1. Pd3AuIn in C2/c: DFT-HSE06 V/N 16 Å³ per atom
2. Ba8PbGeP2 in P4/mmm, tetragonal, 1/1 SL: PET-OMat-S (machine-learned potential) V/N 43 Å³ per atom
3. CsKNbVN4 in Pmm2, orthorhombic, 2/2 SL: DFT-HSE06 V/N 19 Å³ per atom
4. Lu2NAs in R-3m, rhombohedral: DFT-PBEsol V/N 17 Å³ per atom
5. Ru2CuAl2 in I4mm, tetragonal: DFT-PBEsol V/N 13 Å³ per atom
6. Mg4SSe3 in I-42m, tetragonal: PET-OMAD-S+D3(BJ) (machine-learned potential) V/N 24 Å³ per atom
7. AcHFI in R3m, rhombohedral: PET-MAD-S 1.6+D3(BJ) (machine-learned potential) V/N 23 Å³ per atom
8. PdSn4 in Ccce, orthorhombic: SCAN V/N 24 Å³ per atom; vs measured: volume 23.55 Å³/atom (diffraction)
9. Ca2ZnCdP2 in P2/m, 2 + 2 superlattice: DFT-HSE06 V/N 23 Å³ per atom
10. ZrNbFe in Pmmn, orthorhombic, 2/2 SL: MACE-MPA-0 (machine-learned potential) V/N 17 Å³ per atom
11. Hf2Sn in I4/mmm: DFT-r2SCAN V/N 22 Å³ per atom
12. Cr2C in I4/mcm, tetragonal: DFT-HSE06 V/N 9 Å³ per atom
13. A15 Cr3Rh in Pm-3n: DFT-PBEsol V/N 12 Å³ per atom
14. Y2AuMg in Fm-3m, cubic: PET-OMat-S (machine-learned potential) V/N 25 Å³ per atom
15. MgCdTe2 in P-3m1, trigonal, 1/1 SL: PET-OMat-S (machine-learned potential) V/N 28 Å³ per atom
16. B19 MoPt: DFT-r2SCAN V/N 15 Å³ per atom
17. MoWCoNi in P4/mmm, 2 + 2 superlattice: DFT (LDA) (remark: doubtful) V/N 12 Å³ per atom
18. Sr6Sn2O in P-3m1: MACE-MPA-0 (machine-learned potential) V/N 32 Å³ per atom
19. HfSiO4 in I41/amd, tetragonal: DFT-HSE06 V/N 11 Å³ per atom; vs measured: volume 10.73 Å³/atom (diffraction)
20. Nb4Se3S3 in P-1, triclinic, 2/2 SL: DFT-HSE06 V/N 19 Å³ per atom
21. NaTbSe2 in R-3m: DFT-PBEsol V/N 25 Å³ per atom
22. LaYRh2In4 in Amm2, orthorhombic, 1/1 SL: DFT-PBEsol V/N 22 Å³ per atom
23. FeCo2Ni2 in P4/m, tetragonal, 1/1 SL: MEAM (force field) V/N 11 Å³ per atom
24. HfZrW2Si2 in Fmm2: DFT-r2SCAN V/N 16 Å³ per atom
25. Ti6HfAl in P-6m2, hexagonal, 1/1 SL: DFT-r2SCAN V/N 18 Å³ per atom
26. Ti4CrMoCo2 in Pmma, 2 + 2 superlattice: MACE-MPA-0 (machine-learned potential) V/N 14 Å³ per atom
27. AgAuIn2 in P21/c, monoclinic, 2/2 SL: DFT-HSE06 V/N 21 Å³ per atom
28. Ca6SiGeO2 in P4/mmm, tetragonal, 1/1 SL: DFT-PBEsol V/N 20 Å³ per atom
29. ScCo2AlGa in Cmme, orthorhombic, 2/2 SL: PET-OMat-S (machine-learned potential) V/N 15 Å³ per atom
30. Fe6ScAlN in P4mm, 1 + 1 superlattice: DFT-PBEsol V/N 11 Å³ per atom
31. Cu2SiGeAs2Te2 in R3m, rhombohedral, 2/2 SL: DFT-PBEsol V/N 24 Å³ per atom
32. Y2ZnAl in P4/mmm: DFT-PBEsol V/N 22 Å³ per atom